CsCO2N6 (P21/c): theory against experiment

Volume
- calculated, r2SCAN: 15.74 Å³/atom
- lab: 15.32 Å³/atom (173 K, diffraction)